Formula & Space group & Case & experiment & Method & Remark & Result \\
\hline
Ga2SbAs & Ima2 & - & - & r²SCAN & - & D$_{calc}$ 5.130 g/cm³; mean nearest-neighbour (NN) spacing 2.514 Å; lattice parameter along the a axis 8.353 Å; cell length b 10.21 Å; c lattice constant 10.21 Å \\
NbMoInC & P$\bar{3}$m1 & - & - & r²SCAN & - & volume per atom 15.2 Å³ per atom \\
WV$_2$S$_2$Se$_4$ & P3m1 & applied [11$\bar{2}$0]–[1$\bar{1}$00] shear of +1.5% & - & N12 & - & density of states within about 0.2 eV of the Fermi energy 0.508 states/eV per atom; spin polarisation near the Fermi level -3.84 %; largest local spin magnetic moment μ$_{spin}$ 0.585 Bohr magnetons \\
LaYO$_3$ & R$\bar{3}$ & +0.75% (11$\bar{2}$0) biaxial strain & - & HSE06 & - & computed direct band gap 5.936 eV; strain energy E$_s$ 1.020 meV atom⁻¹; average in-plane stress (σ$_{xx}$ + σ$_{yy}$)/2 (tensile > 0) 1.340 GPa \\
ScCoNiGe2 & I-4m2 & - & - & r²SCAN & - & density of states within about 0.2 eV of the Fermi energy 0.471 states/eV per atom; spin polarisation near the Fermi level 15.77 %; largest local spin magnetic moment μ$_{spin}$ 1.022 Bohr magnetons \\
LaYAl$_2$O$_6$ & Imm2 & - & - & PET-OMat-S (machine-learned potential) & - & volume per atom 10.8 Å³ per atom \\
PuIn$_2$ & Cmmm & +1.5% (100) biaxial strain & - & PBEsol+SOC & not the ground state & magnetization M 0.00 μB/atom \\
B2 AlFe & - & - & formation enthalpy -50 kJ/mol (thermochemical measurement) & PBEsol & - & enthalpy of formation -0.36 eV atom⁻¹ \\